First-principles data

Crystal & Space group & Method & Average volume per atom [Å^3/atom] & experimental value \\
\hline
monoclinic TlGa3O6 & Cm & HSE06 & 12 & - \\
orthorhombic ScRuP & Pnma & r2SCAN & 15 & - \\
tetragonal ThBiAs & P4/nmm & r2SCAN & 28 & - \\
orthorhombic Bi4O7 & Pnma & r2SCAN+rVV10 & 15 & Bi4O7 (P-1): volume 15.47 Å³/atom (diffraction) \\
monoclinic KNa2TaO4 & P2/c & r2SCAN & 14 & - \\
Ca3Sc5Al4 & P4/mmm & r2SCAN & 25 & - \\
alpha-LiAlO2 & - & HSE06 & 8 & LiAlO2 (P41212): volume 10.43 Å³/atom (345 K, diffraction) \\
MgRh6As4 & R-3m & r2SCAN & 17 & MgRh6As4 (P-6m2): volume 15.03 Å³/atom (diffraction) \\
trigonal Pb3I2Cl4 & P-3m1 & r2SCAN+rVV10 & 33 & - \\
monoclinic Sb2AsS2 & C2/m & r2SCAN+D4 & 25 & volume 24.04 Å³/atom (diffraction) \\
tetragonal K2TlCl3 & P4/mmm & r2SCAN+rVV10 & 26 & - \\
trigonal BaAu2H4 & P-3m1 & r2SCAN & 15 & - \\
BaSrTi2O6 & R3m & r2SCAN & 12 & - \\
cubic Rb3YF6 & Fm-3m & r2SCAN+rVV10 & 21 & Rb3YF6 (I4/mmm): volume 20.16 Å³/atom (diffraction) \\
triclinic Lu2Zr3O9 & P1 & r2SCAN & 12 & - \\
tetragonal LiMgP & P4/nmm & r2SCAN & 19 & - \\
tetragonal SrPd2Be2 & I4/mmm & PBEsol & 17 & - \\
Cs4CdC16 & P-3m1 & PBEsol & 22 & - \\
rhombohedral CsLuO2 & R32 & r2SCAN & 23 & - \\
Na2HfF6 & P-31m & PBEsol & 14 & - \\
CaLaNiN & Cmcm & r2SCAN & 20 & - \\
tetragonal HfTlPb & P4/nmm & r2SCAN & 26 & - \\
rhombohedral Li3H2 & R-3m & rev-vdW-DF2 & 10 & - \\
hexagonal HfS & P63/mmc & r2SCAN & 17 & - \\